{"formula": "Ag2HgGeTe3S", "sg": "No. 1", "case": "carriers: holes", "xc": "HSE06 with spin-orbit coupling where it matters, averaged at 300 K, over all directions", "mean hole mass in HSE06 [mₑ]": 0.46}
{"formula": "Mg3Pd3Au2", "sg": "No. 55", "xc": "r2SCAN meta-GGA", "volume [Å³/atom]": 16.0}
{"formula": "In2SnBr6", "sg": "No. 2", "case": "(001) face", "xc": "r2SCAN+rVV10", "surface energy [J/m2]": 0.07}
{"formula": "Sc3Cu4Ga4", "sg": "No. 71", "case": "(121) face", "xc": "r2SCAN meta-GGA", "surface energy [J/m2]": 1.36}
{"formula": "LuFe6Sn6", "sg": "No. 191", "xc": "r2SCAN meta-GGA", "shear modulus [GPa]": 65, "Young's modulus [GPa]": 161}
{"formula": "TiNF", "sg": "Pmmn", "xc": "DD-r2SCANH", "computed band gap [eV]": 1.81}
{"formula": "Li3ScO3", "sg": "No. 148", "xc": "r2SCAN+rVV10", "volume [Å³/atom]": 9.5}
{"formula": "Bi2AsS2", "sg": "No. 2", "xc": "rev-vdW-DF2", "formation energy [eV/atom]": -0.09}
{"formula": "HgNi7C32O32", "sg": "No. 146", "xc": "r2SCAN+rVV10", "formation energy [eV/atom]": -0.60}
{"formula": "chromium disulfide", "sg": "No. 164", "case": "(0001) face", "xc": "r2SCAN+rVV10", "surface energy [J/m2]": 0.29}
{"formula": "ordered GeTe0.875S0.125", "sg": "No. 2", "xc": "HSE06 hybrid DFT", "computed band gap [eV]": 0.81}
{"formula": "LuMg4Al3Cr4S16", "sg": "No. 10", "case": "(10-2) face", "xc": "r2SCAN meta-GGA", "surface energy [J/m2]": 1.03}
{"formula": "Heusler ScCu2Ga", "sg": "Fm-3m", "xc": "GGA-PBEsol", "bulk modulus [GPa]": 121}
{"formula": "Bi3In3S8", "sg": "No. 166", "xc": "r2SCAN+rVV10", "formation energy [eV/atom]": -0.49}
{"formula": "LiInSi2O6 pyroxene", "case": "(110) face", "xc": "r2SCAN meta-GGA", "ionization energy [eV]": 7.40}
{"formula": "Sc4Bi3Te", "sg": "No. 65", "case": "Fe_i center", "xc": "r2SCAN+rVV10", "binding energy of one added Fe atom [eV]": -1.21, "volume that one added Fe atom takes up [Å³]": 14.5, "change of the cell's net moment with one Fe atom added [μB]": 1.41}
{"formula": "pyrite-type SiN2", "case": "Cr_Si center", "xc": "the study of a defect (r2SCAN, against HSE06's band edges)", "defect's formation energy in mid-gap, under the growth that favours it [eV]": -0.70}
{"formula": "zinc-blende magnesium selenide", "sg": "No. 216", "xc": "r2SCAN meta-GGA", "bulk modulus [GPa]": 50, "expt.": "MgSe (Fm-3m): bulk modulus = 62.8 GPa (powder, energy-dispersive X-ray diffraction under pressure)"}
{"formula": "Sr8Cu3In4N5", "sg": "Immm", "xc": "r2SCAN+rVV10", "volume [Å³/atom]": 22.1, "expt.": "volume = 22.43 Å³/atom (diffraction)"}
{"formula": "Zr4InC3", "sg": "No. 194", "xc": "r2SCAN meta-GGA", "density [g/cm³]": 6.79, "energy above competing phases [meV/atom]": 0, "cohesive energy [eV/atom]": 6.94, "states at Fermi level [per eV per atom]": 0.21}
{"formula": "Ti2MoGe6", "sg": "No. 21", "case": "(021) face", "xc": "r2SCAN meta-GGA", "surface energy [J/m2]": 1.37}
{"formula": "Sr7Zr8Sb(BO3)16", "sg": "P-1", "xc": "GGA-PBEsol", "volume [Å³/atom]": 12.1}
{"formula": "Ag24Mg7CrF48", "sg": "No. 2", "xc": "r2SCAN meta-GGA", "density [g/cm³]": 5.84, "energy above competing phases [meV/atom]": 28, "cohesive energy [eV/atom]": 3.57, "states at Fermi level [per eV per atom]": 0.22}
{"formula": "Dy5Co2Ru", "sg": "No. 140", "xc": "r2SCAN meta-GGA", "formation energy [eV/atom]": -0.20}
{"formula": "scandium oxyorthosilicate", "sg": "No. 15", "xc": "HSE06 hybrid DFT", "net magnetic moment [μB/atom]": 0.00}
{"formula": "CaBe2N2", "sg": "No. 140", "xc": "r2SCAN meta-GGA", "density [g/cm³]": 2.73, "energy above competing phases [meV/atom]": -92, "cohesive energy [eV/atom]": 5.13}
{"formula": "Zr2Ni3P3", "sg": "Pnma", "case": "(001) surface", "xc": "RPBE", "adsorption energy of H by RPBE [eV]": -0.52, "adsorption energy of OH by RPBE [eV]": -1.13, "adsorption energy of H less that of OH by RPBE [eV]": 0.61}
{"formula": "Ba16Ag8Sc7GaO32", "sg": "No. 139", "xc": "HSE06 hybrid DFT", "computed band gap with spin-orbit coupling [eV]": 3.14}
{"formula": "SrIr4Bi12", "sg": "No. 204", "xc": "r2SCAN+rVV10", "bulk modulus [GPa]": 87}
{"formula": "Cd(C6H4N5)2·2H2O", "sg": "No. 14", "xc": "r2SCAN+rVV10", "formation energy [eV/atom]": -0.10}
{"formula": "Mg3Se2S", "sg": "No. 9", "case": "vanadium incorporated on the Mg sublattice", "xc": "the study of a defect (r2SCAN+rVV10, against HSE06's band edges)", "defect's formation energy in mid-gap, under the growth that favours it [eV]": 1.14}
{"formula": "LaYCu3", "sg": "No. 63", "xc": "r2SCAN meta-GGA", "shear modulus [GPa]": 18, "Young's modulus [GPa]": 49}